Calculations on InAuCuSb [#156] with PET-OMat-S (machine-learned potential) yield a shear modulus (Hill average) of 22.39 GPa, a Young's modulus (Hill average) of 61.38 GPa, an elastic constant C11 of 100.6 GPa, an elastic constant C12 of 71.91 GPa, an elastic constant C13 of 62.67 GPa and an elastic constant C33 of 117.7 GPa.

Calculations on RbK3Br4 [#221] with DFT-PBEsol yield a shear modulus (Hill average) of 7.75 GPa, a Young's modulus (Hill average) of 19.83 GPa, a highest zone-centre vibration of the computed cell of 112.8 cm⁻¹, an energy of mixing from KBr and RbBr in the Fm-3m structure of 5.665 meV/atom, a Poisson's ratio (Hill average) of 0.280 and a longitudinal speed of sound in a polycrystal of 2.925 km/s.

Calculations on GaAl2PAs2 [#119] with PET-OMAD-S (machine-learned potential) yield a shear modulus (Hill average) of 38.05 GPa, a Young's modulus (Hill average) of 96.84 GPa, an elastic constant C11 of 130.3 GPa, an elastic constant C12 of 29.33 GPa, an elastic constant C13 of 53.98 GPa and an elastic constant C33 of 103.5 GPa.

With DFT-PBEsol, we obtain for HfSiC2 [#115] (+1% biaxial strain in the (001) plane) a shear modulus (Hill average) of 42.31 GPa, a Young's modulus (Hill average) of 117.1 GPa, an elastic constant C11 of 303.3 GPa, an elastic constant C12 of 65.93 GPa, an elastic constant C13 of 128.1 GPa and an elastic constant C33 of 255.5 GPa.

With PET-OMat-S (machine-learned potential), we obtain for Ti2NbCN2 [I4/mmm] a shear modulus (Hill average) of 153.6 GPa, a Young's modulus (Hill average) of 387.6 GPa, an elastic constant C11 of 474.2 GPa, an elastic constant C12 of 200.5 GPa, an elastic constant C13 of 137.8 GPa and an elastic constant C33 of 541.4 GPa.

With DFT-PBEsol, we obtain for CaBGeH [#156] a shear modulus (Hill average) of 68.02 GPa, a Young's modulus (Hill average) of 159.1 GPa, an elastic constant C11 of 217.1 GPa, an elastic constant C12 of 36.61 GPa and an elastic constant C13 of 34.20 GPa.

With DFT-PBEsol, we obtain for antifluorite Mg2Si (-0.8% uniaxial strain along [111]) a shear modulus (Hill average) of 44.85 GPa, a Young's modulus (Hill average) of 106.7 GPa, an energy relative to the unstrained cell of 0.488 meV/atom, a uniaxial stress, positive in tension of -0.899 GPa, a Poisson's ratio (Hill average) of 0.189 and a longitudinal speed of sound in a polycrystal of 7.600 km/s. Experiment gives unstrained Mg2Si (Fm-3m) a shear modulus of 47.6 GPa (single crystal, isotropic average of measured single-crystal elastic constants), a Young's modulus of 117.7 GPa and a Poisson's ratio of 0.18.

Calculations on cubic V3Si with PET-OMAD-S (machine-learned potential) yield a shear modulus (Hill average) of 86.05 GPa, a Young's modulus (Hill average) of 224.1 GPa, an elastic constant C11 of 315.2 GPa, an elastic constant C12 of 125.1 GPa, an elastic constant C44 of 80.53 GPa and a Poisson's ratio (Hill average) of 0.302. When it is measured, the Young's modulus is 213 GPa (ultrasonic), the C11 is 287.3 GPa (A15, single crystal, 298 K), the C12 is 151 GPa (A15, single crystal, 77 K), the C44 is 76.6 GPa (4.2 K) and the Poisson's ratio is 0.298.

With PET-OMAD-S (machine-learned potential), we obtain for SrLa3 [#221] a shear modulus (Hill average) of 7.39 GPa, a Young's modulus (Hill average) of 19.85 GPa, a highest zone-centre vibration of the computed cell of 104.1 cm⁻¹, an energy of mixing from Sr and La in the Fm-3m structure of 148.6 meV/atom, a Poisson's ratio (Hill average) of 0.343 and a longitudinal speed of sound in a polycrystal of 2.350 km/s.

Calculations on RuWMo2 [#225] with PET-OMAD-S (machine-learned potential) yield a shear modulus (Hill average) of 80.59 GPa, a Young's modulus (Hill average) of 220.5 GPa, an elastic constant C11 of 346.7 GPa, an elastic constant C12 of 245.3 GPa, an elastic constant C44 of 109.9 GPa and a Poisson's ratio (Hill average) of 0.368.

With DFT-PBEsol, we obtain for K4BeP2 [#166] a shear modulus (Hill average) of 8.80 GPa, a Young's modulus (Hill average) of 22.88 GPa, an elastic constant C11 of 34.59 GPa, an elastic constant C12 of 11.95 GPa and an elastic constant C13 of 7.68 GPa.

Calculations on 3C-SiC (at 4 GPa) with DFT-PBEsol yield a shear modulus (Hill average) of 190.4 GPa, a Young's modulus (Hill average) of 450.7 GPa, an elastic constant C11 of 405.9 GPa, an elastic constant C12 of 153.1 GPa and an elastic constant C44 of 250.6 GPa. Measurements on SiC (F-43m) at ambient pressure find a C44 of 236 GPa. Measurements on SiC (cubic, F-43m) at ambient pressure find a C11 of 390 GPa and a C12 of 142 GPa. Measurements on SiC (zinc blende (3C, beta), F-43m) at ambient pressure find a shear modulus of 192 GPa (quoted earlier experiment). Measurements on SiC (β, F-43m) at ambient pressure find a Young's modulus of 480 GPa (single crystal, whisker).